DFT results

cubic perovskite BaTiO3 by GW (G0W0@PBEsol) => calculated minimum vertical band gap 3.256 eV; vs lab value: band gap 3.41 eV (thermal gap from high-temperature equilibrium conductivity (above 600 C), conductivity minimum vs PO2)
ordered Co2Hf0.5Zr0.5Si2 (space group C2/m, monoclinic) by PBE => minimum distance from Si to its nearest neighbors 2.235 Å, maximum distance from Si to its first-shell neighbors 2.341 Å
AuGaAl (space group F-43m, cubic) by PBE => density of states within about 0.2 eV of the Fermi energy 0.304 states/eV per atom, mean Fermi velocity ⟨vF⟩ 11.06 10⁵ m/s
Pb2NbSnSe6 (space group P4/mmm, tetragonal) by MS2 (remark: doubtful: it includes the strain energy of another functional's geometry) => ΔHf -0.18 eV per atom
LaAlO3 (space group Imma, orthorhombic) by PBE+D3 => atomic volume 11.0 Å3/atom; vs lab value: LaAlO3 (Pm-3m): volume 11.08 Å³/atom (diffraction)
ZrVP (space group Pnma), -0.5% biaxial strain in the (100) plane by r²SCAN => lattice parameter a 6.633 Å, unit cell dimension b 3.498 Å, lattice constant c 7.856 Å, density 6.309 g/cm³, mean distance to the closest neighbouring atom 2.511 Å, minimum distance from V to its nearest neighbors 2.433 Å; vs lab value: ZrVP (Pnma): a = 6.602, b = 3.538, c = 7.908 Å (diffraction, on the paper's own axes)
GaP (space group P63/mmc) by r²SCAN (remark: doubtful: it includes the strain energy of another functional's geometry) => ΔHf 0.00 eV per atom; vs lab value: GaP (F-43m): formation enthalpy -103 kJ/mol (from red phosphorus, at 298 K, by solution calorimetry in liquid tin)
MnCoAlSi (space group F-43m, cubic), +0.75% strain applied along the [111] axis by optB88-vdW => mean Fermi velocity ⟨vF⟩ 3.269 10⁵ m/s, strain-induced change in total energy 0.533 meV atom⁻¹, uniaxial stress (tension positive) 2.033 GPa
ordered Sn0.5Si0.5C (space group R3m, rhombohedral), biaxial ε∥ = +2.4%, (0001) plane by PBEsol+D3 => strain-induced change in total energy 18.34 meV atom⁻¹, half-trace of the in-plane stress tensor (compression negative) 8.883 GPa
tetragonal WO3 (space group P4/nmm, tetragonal) by r2SCAN+rVV10 => aggregate shear-wave velocity VS 3.834 km s⁻¹, θD from the mean sound velocity 528.0 K; vs lab value: WO3 (phase not stated): Debye temperature 380 K (1 to 55 K, calorimetric, heat capacity)
AlCu (space group R-3m, rhombohedral), +1.2% strain applied along the [0001] axis by rVV10 => density of states within about 0.2 eV of the Fermi energy 0.308 states/eV per atom, mean Fermi velocity ⟨vF⟩ 9.692 10⁵ m/s, strain-induced change in total energy 1.311 meV atom⁻¹
B2NAs (space group P-6m2, hexagonal), same cell size and shape as B2NP by rev-vdW-DF2 => calculated band gap 0.18 eV